14H-CSi, +1.6% [11-20] uniaxial strain; Tersoff (force field); volume: 10 Å³/atom; vs observed: unstrained CSi (P3m1): volume 10.35 Å³/atom (diffraction)
BiO12V7 (space group Cm); PBE+U; volume: 11 Å³/atom
ReS2Se2W (space group P-6m2), external pressure of 2 GPa; PBE+D3(BJ); volume: 18 Å³/atom
Gd2Ge2Mg (space group P4/mbm); MACE-MPA-0 (machine-learned potential); volume: 23 Å³/atom; vs observed: volume 22.77 Å³/atom (diffraction)
marcasite FeS2 (space group Pnnm), +1% biaxial strain in the (001) plane; DFT (PBE); volume: 14 Å³/atom; vs observed: unstrained FeS2 (Pnnm): volume 13.61 Å³/atom (diffraction)
B4Co4Gd (space group P42/nmc), +1.2% [110] uniaxial strain; MACE-MPA-0 (machine-learned potential); volume: 10 Å³/atom
CoO4V (space group Cmmm), -1% (100) biaxial strain; MACE-MPA-0 (machine-learned potential); volume: 10 Å³/atom
HfGe3O8 (space group Cmmm), -1.2% biaxial strain in the (001) plane; DFT (PBEsol); volume: 10 Å³/atom
Mg3ZnO4 (space group P-43m), -1.5% biaxial strain in the (001) plane; rigid-ion Morse (force field); volume: 12 Å³/atom
OZn (space group Cmc21); rigid-ion Morse (force field); volume: 12 Å³/atom; vs observed: OZn (P63mc): volume 11.90 Å³/atom (293 K, diffraction)
PdSeS (space group P21/c), +0.5% uniaxial strain along [001]; rVV10; volume: 21 Å³/atom
In2PAs (space group P-4m2), +4.5% uniaxial strain along [001]; DFT (PBEsol); volume: 27 Å³/atom
CuO2Sn (space group P4mm); PBE+D3(BJ); volume: 15 Å³/atom
RhRu11 (space group Pmm2); SevenNet-0 (machine-learned potential); volume: 14 Å³/atom
O9TeW2 (space group Cmmm); DFT (PBE); volume: 15 Å³/atom
GeSi4C5 (space group Cm), at 4 GPa; PET-OMat-S (machine-learned potential); volume: 11 Å³/atom
Ge3N8Si3 (space group P-6); DFT-LDA; volume: 11 Å³/atom
Al2Ga2InN6Sc (space group Cm), +1% (100) biaxial strain; DFT (PBEsol); volume: 12 Å³/atom
RuPdNi2Si4 (space group Pm), +2.25% uniaxial strain along [010]; DFT (PBEsol); volume: 13 Å³/atom
Ba3O9Ti2Zr (space group Cmmm), +0.8% [100] uniaxial strain; DFT (PBE); volume: 14 Å³/atom
CdPb5Te6 (space group C2/m); SevenNet-0 (machine-learned potential); volume: 34 Å³/atom
HfN2Zr (space group P4mm); DFT (PBEsol); volume: 12 Å³/atom
AuMnRhSn (space group F-43m), external pressure of 15 GPa; DFT (PBEsol); volume: 15 Å³/atom
C15 CaPt2 (space group Fd-3m); rev-vdW-DF2; volume: 19 Å³/atom
AlGa2InSb4 (space group Pm); PET-OMAD-S (machine-learned potential); volume: 30 Å³/atom
FeLaO3 (space group R-3c), external pressure of 4 GPa; SevenNet-l3i5 (machine-learned potential); volume: 12 Å³/atom; vs observed: FeLaO3 (Pnma) at ambient pressure: volume 12.14 Å³/atom (275 K, diffraction)
AsNb4P5Ta2 (space group Cm), +1% [010] uniaxial strain; r2SCAN meta-GGA; volume: 16 Å³/atom
CoLi7Mn4O12 (space group C2), +1% (001) biaxial strain; PET-OMat-S (machine-learned potential) (remark: not the ground state); volume: 9 Å³/atom
IrPd2Si4Ti (space group Pm); DFT (PBEsol); volume: 14 Å³/atom
NaLi3H4 (space group Pmmm), -0.75% biaxial strain in the (100) plane; DFT (PBEsol); volume: 9 Å³/atom
MoS4W (space group P-6m2), +1% [1-100] uniaxial strain; PBE+D3(BJ); volume: 17 Å³/atom
CdS (space group P3121); DFT (PBE); volume: 23 Å³/atom; vs observed: CdS (F-43m): volume 24.81 Å³/atom (diffraction)